Relaxed structures from a DFT study of interstitial Pt in Sb2Se3 (Pnma)

They can include metastable forms and reference structures, such as a clean host or a free molecule. Learned potentials proposed many of the starting structures, and made any amorphous part.

A periodic cell (PtSb24Se36, charge -1, atomic moments summing to 0.6 μB), relaxed in r2SCAN+rVV10 with forces of up to 0.15 eV/Å left:
61
Lattice="0 0 -11.609 0 -11.9659 0 -12.0115 0 0" pbc="T T T"
Sb -4.08 -8.979 -11.098
Sb -4.268 -5.005 -11.056
Sb -4.263 -0.956 -11.065
Se -10.453 -8.973 -11.002
Se -10.453 -4.961 -10.975
Se -10.43 -0.986 -10.964
Se -6.649 -8.993 -10.489
Se -6.695 -0.983 -10.159
Se -6.694 -5.056 -10.148
Sb -11.695 -10.936 -9.694
Sb -11.668 -6.977 -9.639
Sb -11.652 -2.977 -9.633
Se -3.451 -3.009 -9.353
Se -3.549 -10.919 -9.329
Se -3.57 -7.056 -9.308
Pt -7.714 -9.002 -8.227
Se -9.415 -6.913 -8.153
Se -9.441 -10.984 -8.141
Se -9.49 -2.95 -8.033
Sb -5.571 -2.999 -7.57
Sb -5.912 -10.775 -7.463
Sb -5.888 -7.142 -7.496
Se -0.472 -8.914 -7.309
Se -0.577 -4.955 -7.312
Se -0.582 -0.929 -7.282
Sb -9.957 -8.934 -6.358
Se -4.385 -8.941 -6.309
Se -4.346 -4.939 -6.344
Se -4.289 -1.143 -6.292
Sb -10.256 -4.869 -6.172
Sb -10.229 -1.021 -6.154
Sb -1.591 -10.882 -5.384
Sb -1.622 -6.931 -5.373
Sb -1.816 -2.899 -5.396
Se -7.486 -3.033 -5.24
Se -7.458 -11.06 -5.109
Se -7.446 -6.982 -5.109
Se -11.3 -2.932 -4.359
Se -11.254 -10.927 -4.289
Se -11.284 -6.9 -4.271
Sb -6.249 -1.104 -3.797
Sb -6.266 -4.968 -3.749
Sb -6.282 -8.997 -3.645
Se -2.439 -4.919 -3.565
Se -2.377 -0.924 -3.564
Se -2.4 -8.909 -3.546
Se -8.573 -9.004 -2.333
Se -8.529 -4.947 -2.337
Se -8.511 -1.097 -2.331
Sb -0.242 -8.869 -1.992
Sb -0.278 -4.895 -1.993
Sb -0.218 -0.92 -1.977
Se -5.369 -11.036 -1.605
Se -5.401 -6.972 -1.63
Se -5.34 -3.027 -1.48
Se -1.448 -10.898 -0.661
Se -1.472 -6.876 -0.651
Se -1.479 -2.882 -0.643
Sb -7.758 -11.081 -0.529
Sb -7.776 -6.966 -0.532
Sb -7.721 -3.032 -0.428

A periodic cell (PtSb24Se36, charge -1, atomic moments summing to 0.6 μB), relaxed in r2SCAN+rVV10:
61
Lattice="0 0 -11.609 0 -11.9659 0 -12.0115 0 0" pbc="T T T"
Sb -4.295 -8.951 -11.179
Sb -4.295 -4.97 -11.173
Sb -4.095 -0.98 -11.216
Se -10.507 -1.013 -11.068
Se -10.517 -9.032 -10.944
Se -10.523 -4.97 -10.949
Se -6.679 -1.016 -10.17
Se -6.656 -8.988 -10.085
Se -6.666 -4.973 -10.091
Sb -11.764 -11.024 -9.637
Sb -11.75 -2.958 -9.618
Sb -11.7 -6.993 -9.519
Se -3.483 -10.982 -9.352
Se -3.477 -6.975 -9.367
Se -3.514 -2.967 -9.347
Se -9.494 -11.075 -8.183
Se -9.426 -6.992 -8.181
Se -9.494 -2.93 -8.181
Sb -5.648 -10.967 -7.782
Sb -5.659 -6.95 -7.809
Sb -5.678 -2.937 -7.773
Se -0.572 -9.023 -7.445
Se -0.572 -4.95 -7.439
Se -0.625 -1.001 -7.278
Se -4.481 -4.929 -6.456
Sb -10.183 -9.086 -6.4
Se -4.48 -8.962 -6.449
Sb -10.191 -4.938 -6.381
Se -4.471 -0.972 -6.405
Sb -10.239 -1.017 -6.26
Sb -1.674 -10.922 -5.308
Sb -1.888 -6.951 -5.334
Sb -1.667 -2.987 -5.304
Se -7.541 -11.005 -5.167
Se -7.524 -7.012 -5.249
Se -7.54 -3.037 -5.156
Se -11.324 -7.003 -4.791
Se -11.261 -10.934 -4.399
Se -11.258 -3.042 -4.388
Sb -6.351 -8.988 -3.866
Sb -6.327 -5.038 -3.868
Sb -6.362 -1.032 -3.777
Se -2.469 -0.978 -3.583
Se -2.361 -8.883 -3.544
Se -2.354 -5.05 -3.542
Pt -10.384 -6.948 -2.544
Se -8.563 -8.92 -2.292
Se -8.539 -5.046 -2.291
Se -8.55 -1.006 -2.224
Sb -0.083 -8.767 -1.758
Sb -0.067 -5.116 -1.756
Sb -0.395 -0.947 -1.76
Se -5.392 -10.948 -1.514
Se -5.368 -6.981 -1.469
Se -5.379 -3.01 -1.514
Se -1.679 -11.016 -0.524
Sb -7.808 -6.987 -0.462
Se -1.56 -6.931 -0.533
Se -1.699 -2.801 -0.504
Sb -7.727 -11.06 -0.366
Sb -7.724 -2.921 -0.342

A periodic cell (PtSb24Se36, charge -3, atomic moments summing to 0.6 μB), relaxed in r2SCAN+rVV10 with forces of up to 0.23 eV/Å left:
61
Lattice="0 0 -11.609 0 -11.9659 0 -12.0115 0 0" pbc="T T T"
Se -10.289 -1.474 -11.373
Sb -4.301 -9.015 -11.292
Se -10.343 -8.723 -11.166
Sb -4.27 -0.952 -11.2
Se -10.494 -5.047 -11.06
Sb -4.212 -5.005 -11.092
Pt -10.149 -11.117 -10.681
Se -6.661 -8.966 -10.143
Se -6.665 -1.021 -10.141
Se -6.601 -4.985 -10.043
Sb -0.23 -2.55 -10.01
Sb -0.604 -11.494 -9.855
Sb -11.686 -6.925 -9.746
Se -3.637 -10.96 -9.354
Se -3.425 -6.988 -9.341
Se -3.455 -2.952 -9.329
Se -9.416 -10.98 -8.108
Se -9.487 -6.932 -8.094
Se -9.57 -2.953 -8.123
Sb -5.585 -6.933 -7.77
Sb -5.797 -10.901 -7.674
Sb -5.65 -2.938 -7.713
Se -0.598 -8.964 -7.239
Se -0.616 -4.973 -7.19
Se -0.579 -0.967 -7.109
Se -4.426 -8.96 -6.43
Sb -10.178 -4.915 -6.369
Se -4.414 -4.922 -6.405
Sb -10.079 -0.994 -6.373
Se -4.443 -0.908 -6.422
Sb -10.177 -9.03 -6.339
Sb -1.652 -10.919 -5.357
Sb -1.63 -6.961 -5.339
Sb -1.681 -3.022 -5.28
Se -7.443 -10.981 -5.086
Se -7.453 -7.044 -5.15
Se -7.429 -2.991 -5.146
Se -11.294 -10.904 -4.256
Se -11.314 -6.963 -4.193
Se -11.319 -2.976 -4.187
Sb -6.321 -5.042 -3.772
Sb -6.204 -1.016 -3.761
Sb -6.239 -8.997 -3.69
Se -2.451 -8.947 -3.489
Se -2.448 -4.976 -3.479
Se -2.433 -0.975 -3.546
Se -8.535 -4.989 -2.29
Se -8.431 -1.013 -2.26
Se -8.493 -8.978 -2.232
Sb -0.138 -0.953 -2.176
Sb -0.237 -8.892 -1.987
Sb -0.192 -5.01 -1.941
Se -5.125 -10.948 -1.588
Se -5.345 -6.954 -1.486
Se -5.259 -3.01 -1.536
Se -1.551 -10.968 -0.715
Se -1.538 -2.88 -0.736
Se -1.51 -6.937 -0.598
Sb -7.679 -3.005 -0.457
Sb -7.82 -10.985 -0.379
Sb -7.834 -7 -0.411

A periodic cell (PtSb24Se36, charge -4), relaxed in r2SCAN+rVV10 with forces of up to 0.14 eV/Å left:
61
Lattice="0 0 -11.609 0 -11.9659 0 -12.0115 0 0" pbc="T T T"
Se -10.339 -8.858 -11.15
Se -10.285 -5.126 -11.214
Sb -4.262 -5.147 -11.107
Se -10.444 -1.032 -11.149
Sb -4.099 -8.998 -11.037
Sb -3.77 -0.979 -10.957
Se -6.584 -9.035 -10.303
Se -6.556 -1.069 -10.25
Se -6.673 -4.989 -10.176
Sb -0.004 -11.146 -10.076
Sb -11.656 -6.938 -10.007
Sb -0.086 -2.778 -10.034
Se -3.551 -7.029 -9.345
Se -3.473 -3.092 -9.252
Se -3.623 -10.985 -9.157
Pt -1.704 -0.921 -9.246
Se -9.583 -10.999 -8.094
Se -9.535 -6.885 -8.096
Se -9.702 -2.862 -8.136
Sb -5.669 -2.983 -7.465
Sb -6.571 -10.361 -7.422
Se -0.694 -8.948 -7.298
Sb -6.235 -7.402 -7.332
Se -0.778 -4.87 -7.265
Se -0.71 -0.904 -6.923
Se -4.451 -9.01 -6.354
Sb -10.267 -8.921 -6.391
Se -4.477 -4.991 -6.369
Sb -10.343 -4.877 -6.402
Se -4.412 -1.08 -6.287
Sb -10.145 -0.986 -6.313
Sb -1.781 -6.868 -5.434
Sb -1.77 -10.793 -5.328
Sb -1.971 -2.901 -5.332
Se -7.519 -3.078 -5.162
Se -7.582 -7.071 -5.058
Se -7.587 -10.96 -5.008
Se -11.383 -6.904 -4.41
Se -11.391 -10.85 -4.246
Se -11.459 -2.941 -4.234
Sb -6.271 -1.113 -3.785
Sb -6.22 -5.015 -3.707
Sb -6.243 -9.013 -3.536
Se -2.445 -8.811 -3.466
Se -2.485 -4.996 -3.491
Se -2.522 -0.883 -3.489
Se -8.483 -5.024 -2.331
Se -8.503 -1.033 -2.303
Sb -0.182 -0.976 -2.268
Se -8.513 -8.989 -2.244
Sb -0.168 -8.811 -2.062
Sb -0.173 -4.965 -2.123
Se -5.324 -11.019 -1.665
Se -5.328 -3.054 -1.67
Se -5.326 -6.992 -1.556
Se -1.426 -10.843 -0.78
Se -1.461 -2.968 -0.827
Se -1.454 -6.883 -0.628
Sb -7.858 -6.95 -0.474
Sb -7.594 -11.117 -0.381
Sb -7.602 -2.973 -0.373

A periodic cell (PtSb24Se36, charge +1, atomic moments summing to 0.7 μB), relaxed in r2SCAN+rVV10:
61
Lattice="0 0 -11.609 0 -11.9659 0 -12.0115 0 0" pbc="T T T"
Sb -4.296 -4.963 -11.276
Sb -4.308 -0.95 -11.253
Se -10.437 -5.316 -11.178
Sb -4.259 -8.939 -11.143
Se -10.401 -0.719 -11.142
Se -10.499 -9.002 -10.985
Pt -10.226 -3.021 -10.36
Se -6.663 -4.988 -10.191
Se -6.676 -0.961 -10.16
Se -6.638 -8.944 -10.098
Sb -11.744 -10.96 -9.661
Sb -11.728 -7.052 -9.645
Se -3.458 -10.951 -9.383
Se -3.455 -6.941 -9.391
Sb -0.594 -3.084 -9.355
Se -3.613 -2.963 -9.398
Se -9.555 -10.964 -8.071
Se -9.542 -7.022 -8.08
Se -9.309 -3.048 -8.075
Sb -5.631 -10.913 -7.825
Sb -5.621 -6.93 -7.817
Sb -5.753 -2.934 -7.634
Se -0.643 -1.092 -7.481
Se -0.632 -4.997 -7.33
Se -0.695 -8.966 -7.21
Se -4.486 -8.917 -6.435
Se -4.464 -4.917 -6.421
Sb -10.256 -1.069 -6.377
Se -4.469 -0.946 -6.428
Sb -10.213 -5.031 -6.32
Sb -10.302 -9.031 -6.216
Sb -1.804 -10.904 -5.295
Sb -1.763 -7.009 -5.28
Se -7.577 -11.018 -5.216
Se -7.571 -6.96 -5.216
Se -7.533 -3 -5.197
Sb -1.801 -3 -5.216
Se -11.386 -11.034 -4.375
Se -11.376 -6.958 -4.273
Se -11.386 -2.997 -4.305
Sb -6.466 -8.997 -3.84
Sb -6.359 -5.019 -3.829
Sb -6.368 -0.977 -3.803
Se -2.48 -8.993 -3.529
Se -2.534 -4.975 -3.487
Se -2.53 -0.987 -3.5
Se -8.62 -8.964 -2.296
Se -8.544 -4.946 -2.253
Se -8.55 -1.005 -2.242
Sb -0.275 -4.965 -1.985
Sb -0.297 -0.967 -1.993
Sb -0.227 -8.968 -1.925
Se -5.357 -10.938 -1.575
Se -5.349 -6.973 -1.571
Se -5.377 -2.966 -1.509
Se -1.538 -10.927 -0.662
Se -1.521 -6.994 -0.69
Se -1.545 -2.93 -0.659
Sb -7.752 -10.977 -0.476
Sb -7.748 -6.962 -0.481
Sb -7.8 -2.995 -0.403

A periodic cell (PtSb24Se36, charge +1, atomic moments summing to 0.7 μB), relaxed in r2SCAN+rVV10:
61
Lattice="0 0 -11.609 0 -11.9659 0 -12.0115 0 0" pbc="T T T"
Sb -4.293 -8.971 -11.171
Sb -4.279 -0.989 -11.164
Sb -4.299 -4.982 -11.147
Se -10.566 -5.018 -11.018
Se -10.497 -8.985 -10.94
Se -10.508 -1.048 -10.94
Se -6.686 -8.988 -10.124
Se -6.66 -4.994 -10.081
Se -6.673 -1.005 -10.114
Sb -11.74 -11 -9.634
Sb -11.753 -7.017 -9.639
Sb -11.777 -3.001 -9.629
Se -3.482 -10.97 -9.361
Se -3.458 -6.991 -9.37
Se -3.462 -2.99 -9.364
Se -9.497 -10.985 -8.14
Se -9.502 -6.987 -8.118
Se -9.513 -3.014 -8.134
Sb -5.625 -10.952 -7.762
Sb -5.621 -6.97 -7.78
Sb -5.629 -2.966 -7.777
Se -0.61 -8.964 -7.287
Se -0.616 -1.015 -7.313
Se -0.653 -4.99 -7.234
Se -4.442 -8.969 -6.413
Sb -10.215 -5 -6.417
Se -4.441 -4.963 -6.44
Se -4.451 -0.962 -6.407
Sb -10.198 -9.057 -6.308
Sb -10.217 -0.959 -6.324
Sb -1.721 -10.948 -5.381
Sb -1.753 -6.988 -5.31
Sb -1.774 -2.969 -5.292
Se -7.546 -11.011 -5.18
Se -7.496 -7.027 -5.221
Se -7.507 -3.038 -5.218
Se -11.311 -10.978 -4.388
Se -11.356 -7.263 -4.217
Se -11.365 -2.72 -4.226
Sb -6.304 -5.024 -3.895
Sb -6.363 -9.013 -3.823
Sb -6.37 -1.04 -3.823
Pt -10.618 -4.993 -3.747
Se -2.492 -9.018 -3.541
Se -2.496 -4.983 -3.533
Se -2.498 -0.943 -3.539
Se -8.557 -8.985 -2.263
Se -8.507 -5.007 -2.3
Se -8.567 -1.022 -2.263
Sb -0.332 -9.023 -1.923
Sb -0.33 -0.92 -1.938
Sb -0.387 -4.974 -1.813
Se -5.382 -10.983 -1.503
Se -5.384 -6.989 -1.498
Se -5.387 -3.005 -1.501
Se -1.603 -10.946 -0.557
Se -1.578 -7.047 -0.621
Se -1.568 -2.874 -0.609
Sb -7.76 -10.997 -0.453
Sb -7.762 -7.043 -0.445
Sb -7.76 -2.976 -0.447

A periodic cell (PtSb24Se36), relaxed in r2SCAN+rVV10:
61
Lattice="0 0 -11.609 0 -11.9659 0 -12.0115 0 0" pbc="T T T"
Pt -0.037 -8.011 -11.588
Sb -4.242 -8.972 -11.176
Sb -4.27 -1.008 -11.164
Sb -4.321 -4.999 -11.109
Se -10.429 -1.107 -11.009
Se -10.121 -9.286 -10.885
Se -10.622 -4.935 -10.901
Se -6.62 -9.003 -10.137
Se -6.641 -1.009 -10.093
Se -6.725 -4.988 -10.042
Sb -11.598 -11.038 -9.724
Sb -11.74 -2.93 -9.64
Se -3.43 -10.969 -9.378
Se -3.498 -6.979 -9.345
Sb -11.831 -6.764 -9.328
Se -3.466 -2.993 -9.331
Se -9.54 -7.03 -8.08
Se -9.554 -3.02 -8.057
Se -9.498 -11.061 -8.018
Sb -5.607 -10.948 -7.799
Sb -5.667 -6.955 -7.765
Sb -5.65 -2.962 -7.798
Se -0.655 -8.984 -7.29
Se -0.672 -4.932 -7.279
Se -0.653 -0.98 -7.239
Se -4.461 -8.947 -6.414
Se -4.503 -4.968 -6.418
Se -4.467 -0.968 -6.414
Sb -10.267 -9.023 -6.279
Sb -10.251 -1.082 -6.254
Sb -10.286 -4.981 -6.202
Sb -1.75 -11.007 -5.403
Sb -1.769 -6.976 -5.32
Sb -1.786 -2.948 -5.348
Se -7.533 -11.01 -5.183
Se -7.579 -7.032 -5.181
Se -7.57 -3.046 -5.181
Se -11.385 -3.051 -4.361
Se -11.362 -11.065 -4.33
Se -11.381 -7.002 -4.304
Sb -6.372 -9.024 -3.833
Sb -6.429 -5.034 -3.799
Sb -6.384 -1.05 -3.8
Se -2.547 -4.931 -3.581
Se -2.483 -8.964 -3.519
Se -2.479 -1.009 -3.546
Sb -0.181 -9.213 -2.279
Se -8.541 -9.003 -2.25
Se -8.571 -1.023 -2.268
Se -8.605 -5.01 -2.22
Sb -0.298 -1.096 -1.959
Sb -0.454 -4.956 -1.878
Se -5.31 -10.992 -1.557
Se -5.419 -6.978 -1.457
Se -5.393 -3.005 -1.506
Se -1.408 -11.045 -0.708
Se -1.931 -6.712 -0.718
Se -1.61 -2.916 -0.586
Sb -7.714 -10.988 -0.492
Sb -7.796 -7.008 -0.418
Sb -7.763 -3.01 -0.433

A periodic cell (PtSb24Se36), relaxed in r2SCAN+rVV10:
61
Lattice="0 0 -11.609 0 -11.9659 0 -12.0115 0 0" pbc="T T T"
Sb -4.311 -8.982 -11.163
Sb -4.28 -5.005 -11.171
Sb -4.295 -0.999 -11.165
Se -10.524 -8.998 -10.96
Se -10.536 -5.001 -10.997
Se -10.52 -1.007 -10.976
Se -6.678 -8.99 -10.099
Se -6.699 -4.995 -10.118
Se -6.696 -1.016 -10.127
Sb -11.753 -3.005 -9.668
Sb -11.702 -10.99 -9.59
Sb -11.719 -6.969 -9.588
Se -3.478 -10.981 -9.371
Se -3.493 -6.984 -9.365
Se -3.494 -3.002 -9.362
Se -9.474 -11.008 -8.113
Se -9.474 -6.927 -8.144
Se -9.519 -2.993 -8.148
Sb -5.647 -10.961 -7.79
Sb -5.668 -6.945 -7.797
Sb -5.653 -2.974 -7.784
Se -0.617 -4.996 -7.327
Se -0.617 -0.971 -7.308
Se -0.546 -8.963 -7.208
Se -4.46 -8.944 -6.47
Se -4.479 -4.948 -6.431
Se -4.467 -0.996 -6.431
Sb -10.085 -8.957 -6.33
Sb -10.227 -4.92 -6.326
Sb -10.219 -1.053 -6.31
Sb -1.74 -2.969 -5.379
Sb -1.765 -10.935 -5.339
Sb -1.76 -6.972 -5.315
Se -7.491 -11.012 -5.218
Se -7.508 -7.027 -5.206
Se -7.558 -3.035 -5.178
Se -11.342 -2.993 -4.387
Se -11.392 -11.229 -4.243
Se -11.367 -6.742 -4.248
Sb -6.287 -9.01 -3.899
Sb -6.373 -5.016 -3.812
Sb -6.37 -1.045 -3.812
Pt -10.615 -9.011 -3.653
Se -2.527 -4.933 -3.569
Se -2.511 -1.019 -3.571
Se -2.502 -8.955 -3.547
Se -8.495 -8.999 -2.293
Se -8.574 -5.015 -2.267
Se -8.573 -1.008 -2.275
Sb -0.384 -4.91 -1.92
Sb -0.354 -1.003 -1.943
Sb -0.391 -8.924 -1.756
Se -5.399 -10.981 -1.496
Se -5.401 -6.997 -1.498
Se -5.396 -3.009 -1.515
Se -1.596 -11.041 -0.614
Se -1.655 -6.777 -0.555
Se -1.631 -2.942 -0.587
Sb -7.79 -11.036 -0.456
Sb -7.779 -6.973 -0.439
Sb -7.771 -3.028 -0.448

A periodic cell (PtSb24Se36, charge -1, atomic moments summing to 0.6 μB), relaxed in r2SCAN+rVV10 with forces of up to 0.14 eV/Å left:
61
Lattice="0 0 -11.609 0 -11.9659 0 -12.0115 0 0" pbc="T T T"
Sb -4.235 -8.95 -11.188
Sb -4.233 -4.941 -11.201
Sb -4.197 -0.873 -11.211
Se -10.475 -9.042 -10.977
Se -10.51 -5.018 -10.986
Se -10.392 -0.962 -10.816
Se -6.623 -4.945 -10.16
Se -6.654 -0.985 -10.166
Se -6.669 -8.903 -10.133
Sb -11.868 -10.976 -9.58
Sb -11.742 -6.941 -9.59
Sb -11.742 -3.071 -9.468
Se -3.452 -6.923 -9.363
Se -3.445 -2.95 -9.389
Se -3.592 -10.923 -9.321
Se -9.508 -10.932 -8.11
Se -9.499 -7.008 -8.145
Se -9.473 -3 -8.129
Sb -5.658 -6.877 -7.856
Sb -5.64 -2.937 -7.883
Sb -5.833 -10.888 -7.838
Se -0.607 -4.97 -7.503
Se -0.675 -8.919 -7.369
Se -0.658 -1.036 -7.43
Se -4.557 -8.925 -6.5
Se -4.492 -4.902 -6.462
Se -4.536 -0.906 -6.5
Sb -10.275 -8.933 -6.369
Sb -10.317 -5.002 -6.256
Sb -10.291 -1.033 -6.346
Sb -1.902 -10.866 -5.395
Sb -1.838 -6.964 -5.266
Se -7.546 -10.98 -5.203
Se -7.544 -6.992 -5.22
Se -7.546 -2.978 -5.214
Sb -1.852 -2.859 -5.207
Se -11.448 -11.002 -4.506
Se -11.372 -3.013 -4.484
Se -11.384 -6.907 -4.443
Sb -6.238 -1.013 -3.985
Sb -6.285 -8.963 -3.942
Sb -6.364 -4.983 -3.851
Se -2.479 -8.932 -3.594
Se -2.524 -4.941 -3.494
Se -2.43 -0.85 -3.523
Se -8.479 -8.961 -2.315
Se -8.548 -4.95 -2.311
Se -8.427 -0.926 -2.299
Pt -0.492 -11.188 -2.238
Sb -0.332 -4.989 -1.792
Sb -11.707 -8.778 -1.723
Se -5.353 -6.947 -1.551
Se -5.337 -2.964 -1.566
Sb -11.415 -1.494 -1.571
Se -5.294 -10.907 -1.493
Se -1.548 -7.019 -0.627
Se -1.502 -2.935 -0.649
Sb -7.748 -6.956 -0.523
Sb -7.713 -2.939 -0.503
Sb -7.697 -10.934 -0.448
Se -1.71 -10.935 -0.18

A periodic cell (PtSb24Se36, charge -2), relaxed in r2SCAN+rVV10:
61
Lattice="0 0 -11.609 0 -11.9659 0 -12.0115 0 0" pbc="T T T"
Pt -6.462 -1.93 -11.489
Sb -3.961 -1.109 -11.292
Sb -4.273 -9.031 -11.245
Sb -4.299 -5.027 -11.113
Se -10.436 -8.978 -10.956
Se -10.521 -5.05 -10.901
Se -10.59 -0.98 -10.912
Se -6.656 -9.124 -10.22
Se -6.605 -4.925 -10.002
Sb -11.735 -10.881 -9.552
Sb -11.715 -7.066 -9.603
Sb -11.785 -3.032 -9.596
Se -3.549 -11.101 -9.452
Se -3.456 -7.055 -9.424
Se -3.362 -2.958 -9.35
Se -7.116 -1.093 -9.273
Se -9.574 -10.896 -8.003
Se -9.539 -6.994 -8.029
Se -9.605 -3.036 -8.028
Sb -5.626 -2.989 -7.864
Sb -5.691 -11.047 -7.819
Sb -5.573 -7.005 -7.695
Se -0.695 -4.983 -7.258
Se -0.664 -0.962 -7.286
Se -0.671 -8.94 -7.2
Se -4.335 -8.967 -6.398
Se -4.348 -5.106 -6.385
Se -4.476 -0.97 -6.371
Sb -10.273 -8.931 -6.157
Sb -10.309 -5.011 -6.238
Sb -10.295 -0.985 -6.244
Sb -1.763 -10.881 -5.304
Sb -1.802 -6.929 -5.329
Se -7.515 -3.108 -5.285
Sb -1.766 -2.947 -5.312
Se -7.55 -10.969 -5.223
Se -7.542 -7.003 -5.228
Se -11.371 -10.963 -4.285
Se -11.384 -6.968 -4.259
Se -11.373 -2.958 -4.32
Sb -6.354 -9.003 -3.897
Sb -6.311 -1.131 -3.914
Sb -6.342 -4.975 -3.787
Se -2.471 -8.935 -3.474
Se -2.443 -4.937 -3.494
Se -2.461 -0.963 -3.516
Se -8.732 -0.95 -2.572
Se -8.56 -5.062 -2.307
Se -8.498 -9.044 -2.232
Sb -0.246 -8.89 -1.974
Sb -0.215 -4.964 -1.971
Sb -0.287 -0.95 -1.921
Se -5.268 -2.973 -1.809
Se -5.202 -11.011 -1.748
Se -5.337 -6.997 -1.461
Sb -8.779 -2.901 -0.726
Sb -7.483 -11.43 -0.588
Se -1.451 -10.865 -0.623
Se -1.484 -6.913 -0.623
Se -1.475 -2.985 -0.63
Sb -7.731 -7.187 -0.435

A periodic cell (PtSb24Se36, charge -1, atomic moments summing to 0.5 μB), relaxed in r2SCAN+rVV10 with forces of up to 0.11 eV/Å left:
61
Lattice="0 0 -11.609 0 -11.9659 0 -12.0115 0 0" pbc="T T T"
Pt -0.062 -8.074 -11.563
Sb -4.238 -8.969 -11.181
Sb -4.259 -0.99 -11.174
Sb -4.295 -4.991 -11.112
Se -10.535 -4.921 -11.051
Se -10.447 -1.127 -10.961
Se -10.118 -9.345 -10.913
Se -6.622 -9.002 -10.133
Se -6.719 -4.982 -10.052
Se -6.632 -0.998 -10.089
Sb -11.641 -11.043 -9.735
Sb -11.737 -3.018 -9.671
Se -3.445 -10.961 -9.372
Sb -11.866 -6.651 -9.45
Se -3.509 -6.97 -9.342
Se -3.451 -2.984 -9.331
Se -9.604 -6.98 -8.113
Se -9.572 -3.114 -8.068
Se -9.494 -11.06 -8.025
Sb -5.626 -10.939 -7.796
Sb -5.682 -6.945 -7.769
Sb -5.643 -2.951 -7.803
Se -0.676 -8.943 -7.311
Se -0.658 -1.045 -7.302
Se -0.744 -4.931 -7.107
Se -4.469 -8.935 -6.421
Se -4.495 -4.961 -6.427
Se -4.472 -0.957 -6.414
Sb -10.287 -9.038 -6.333
Sb -10.272 -1.075 -6.273
Sb -10.308 -4.997 -6.196
Sb -1.737 -11.008 -5.429
Sb -1.772 -6.977 -5.275
Sb -1.778 -2.982 -5.308
Se -7.539 -11.003 -5.173
Se -7.572 -7.027 -5.174
Se -7.558 -3.044 -5.18
Se -11.313 -11.096 -4.475
Se -11.393 -3.014 -4.279
Se -11.401 -7.042 -4.23
Sb -6.357 -9.02 -3.835
Sb -6.396 -5.03 -3.811
Sb -6.387 -1.046 -3.797
Se -2.443 -9.032 -3.493
Se -2.582 -4.941 -3.541
Se -2.477 -0.94 -3.516
Sb -0.126 -9.25 -2.257
Se -8.527 -8.997 -2.25
Se -8.577 -1.016 -2.263
Se -8.572 -5.005 -2.225
Sb -0.314 -1.029 -1.953
Sb -0.43 -4.969 -1.893
Se -5.3 -10.984 -1.554
Se -5.408 -6.963 -1.456
Se -5.383 -3 -1.508
Se -1.92 -6.702 -0.68
Se -1.428 -11.027 -0.592
Se -1.584 -2.911 -0.607
Sb -7.723 -10.978 -0.49
Sb -7.79 -6.994 -0.412
Sb -7.756 -3.012 -0.428

A periodic cell (PtSb24Se36, charge -1, atomic moments summing to 0.6 μB), relaxed in r2SCAN+rVV10:
61
Lattice="0 0 -11.609 0 -11.9659 0 -12.0115 0 0" pbc="T T T"
Sb -4.275 -1.062 -11.276
Sb -4.272 -4.888 -11.248
Se -10.462 -9.026 -11.115
Se -10.362 -4.949 -11.104
Se -10.351 -1.157 -11.117
Sb -3.94 -8.955 -11.005
Se -6.494 -8.966 -10.081
Se -6.611 -4.993 -10.103
Se -6.61 -0.971 -10.097
Sb -0.007 -10.832 -9.984
Sb -11.989 -7.188 -9.978
Sb -11.655 -3.036 -9.901
Se -3.46 -2.977 -9.385
Se -3.431 -11.025 -9.235
Pt -1.74 -8.996 -9.169
Se -3.427 -6.906 -9.244
Se -9.651 -10.922 -8.139
Se -9.639 -7.046 -8.135
Se -9.538 -3.001 -8.087
Sb -5.639 -2.954 -7.791
Sb -5.702 -10.917 -7.735
Sb -5.695 -6.96 -7.739
Se -0.723 -5.008 -7.255
Se -0.729 -0.947 -7.255
Se -0.674 -8.953 -6.922
Sb -10.112 -8.997 -6.373
Se -4.485 -8.93 -6.393
Sb -10.298 -5.036 -6.376
Se -4.475 -4.938 -6.417
Sb -10.297 -0.985 -6.385
Se -4.474 -0.961 -6.425
Sb -1.747 -2.964 -5.408
Sb -1.797 -11.007 -5.3
Sb -1.802 -6.876 -5.29
Se -7.55 -3.018 -5.187
Se -7.521 -11.017 -5.149
Se -7.531 -6.994 -5.147
Se -11.376 -2.985 -4.351
Se -11.427 -10.985 -4.218
Se -11.426 -6.932 -4.217
Sb -6.338 -9.003 -3.782
Sb -6.357 -4.998 -3.813
Sb -6.332 -1.039 -3.816
Se -2.565 -8.954 -3.493
Se -2.51 -4.891 -3.486
Se -2.507 -1.048 -3.487
Se -8.497 -8.977 -2.226
Sb -0.285 -8.958 -2.195
Se -8.51 -4.991 -2.218
Se -8.492 -1 -2.232
Sb -0.248 -4.912 -2.068
Sb -0.246 -1.042 -2.082
Se -5.305 -10.978 -1.542
Se -5.307 -6.963 -1.537
Se -5.337 -2.967 -1.436
Se -1.486 -10.989 -0.747
Se -1.488 -6.912 -0.733
Se -1.502 -2.967 -0.605
Sb -7.639 -10.976 -0.415
Sb -7.628 -7.021 -0.393
Sb -7.896 -3.014 -0.392
